We ran r2SCAN meta-GGA on cubic PbZrO3 (Pm-3m) and found that its atomic volume is 14.3 Å³ per atom. Measurements on PbZrO3 (Pbam) find a volume of 14.25 Å³/atom (300 K, diffraction).
We ran DFT (PBE) on Cr2VN3 (No. 187) and found that its atomic volume is 8.3 Å³ per atom.
We ran PET-OMat-S (machine-learned potential) on rocksalt rubidium iodide (No. 225) and found that its atomic volume is 52.6 Å³ per atom. Experiment gives it a volume of 49.47 Å³/atom (diffraction).
We ran RPBE on body-centered cubic wolfram and found that its atomic volume is 16.3 Å³ per atom. In experiments on W (Im-3m), the volume is 15.85 Å³/atom (298 K, diffraction).
When BiCoO3 (P4mm) (at 5 GPa) is calculated with DFT (PBEsol), the atomic volume is 10.8 Å³ per atom.
When ZrHfPb2O6 (No. 160) (6 GPa) is calculated with PET-OMAD-S (machine-learned potential), the atomic volume is 13.7 Å³ per atom.
When cesium metaniobate (No. 38) is calculated with MACE-MPA-0 (machine-learned potential), the atomic volume is 20.2 Å³ per atom. Measurements on CsNbO3 (P21/c) find a volume of 18.67 Å³/atom (diffraction).
We ran DFT (PBE) on RuPdSi4 (R-3m) and found that its atomic volume is 16.0 Å³ per atom.
When Ga3AlO6 (No. 8) is calculated with DFT (PBE), the atomic volume is 10.7 Å³ per atom.
We ran PET-MAD-S 1.6 (machine-learned potential) on GeSi3O8 (C2/m) (at 6 GPa) and found that its atomic volume is 8.0 Å³ per atom.
We ran DFT (PBE) on ScCrGe (Pnma) and found that its atomic volume is 16.9 Å³ per atom.
When Cu2CaSrO4 (No. 123) (biaxially strained by +1% in the (001) plane) is calculated with DFT (PBEsol), the atomic volume is 12.4 Å³ per atom.
When wurtzite InP (P63mc) is calculated with PBEsol+D3(BJ), the atomic volume is 24.6 Å³ per atom. In experiments on InP (F-43m), the volume is 25.27 Å³/atom (diffraction).
We ran r2SCAN meta-GGA on WTiO5 (No. 31) (biaxially strained by +2.4% in the (001) plane) and found that its atomic volume is 13.6 Å³ per atom.
When β-diplatinum silicide is calculated with DFT (PBE), the atomic volume is 14.8 Å³ per atom. When Pt2Si (I4/mmm) is measured, the volume is 15.49 Å³/atom (diffraction).
When AlNb4Te8 (No. 216) (biaxially strained by -3% in the (111) plane) is calculated with DFT (PBEsol), the atomic volume is 25.3 Å³ per atom.